DFT results

DFT-PBEsol run on (111)-oriented Cu2O surface in Pn-3m, cubic, 9.8 Å thin film finished: mean distance to the nearest neighbour = 1.829 Å, distance between the film's outermost nuclei = 8.679 Å, shortest distance between two atoms = 1.806 Å
DFT-r2SCAN run on In3Y, (111) film, t ≈ 11 Å, outermost In atoms replaced with Pb finished: calculated band gap = 0.00 eV
DFT-PBEsol run on ordered Ge0.5Si0.5O2 in Cmmm, orthorhombic (remark: doubtful: it includes the strain energy of another functional's geometry) finished: energy of formation = -2.28 eV per atom
DFT-r2SCAN run on Sr2HfSiO6 in Fm-3m, (110) surface, 8.2 Å film finished: calculated band gap = 1.62 eV
DFT-r2SCAN run on Si4CGe3 in Amm2, orthorhombic, S substituting for C, site fraction 1/4 finished: density of states within about 0.4 eV of the Fermi level = 0.076 states/eV per atom
PBE0 run on ordered GaTe0.25Se0.25S0.5 in P3m1, trigonal finished: calculated widest gap near the Fermi level = 1.844 eV, calculated gap between filled and empty levels = 1.844 eV
DFT-PBEsol run on NiTi2 in Fm-3m, neutral B interstitial, 24-atom cell (remark: doubtful) finished: density of states within about 0.4 eV of the Fermi level = 1.370 states/eV per atom, net spin moment of the cell = 5.474 μB, largest spin moment on one atom = 0.454 μB
PW91 run on zinc-blende GaAs in F-43m finished: calculated widest gap near the Fermi level = 0.404 eV, calculated gap between filled and empty levels = 0.404 eV [experiment: band gap 1.42 eV (zincblende, 297 K, earlier measurement quoted from literature)]
DFT-PBE run on Al8Cu2RhTi in P422, tetragonal, neutral vacant Cu site (site 1 of 2), 24-atom cell, chemical potentials of the pure elements (remark: doubtful: it includes the strain energy of another functional's geometry) finished: defect formation energy = 1.32 eV
MACE-MPA-0 (machine-learned potential) run on TiWTe3Se, sheet finished: energy of formation = -0.47 eV per atom
HSE06@PBE run on (010)-oriented BaNCSCl surface in P21/m, monoclinic, 9.1 Å thin film finished: ionization potential = 6.39 eV
PET-OMat-S (machine-learned potential) run on ordered Rb0.5Li0.5F in C2/c, monoclinic finished: volume = 16.5 Å³ per atom [experiment: volume 15.92 Å³/atom (diffraction)]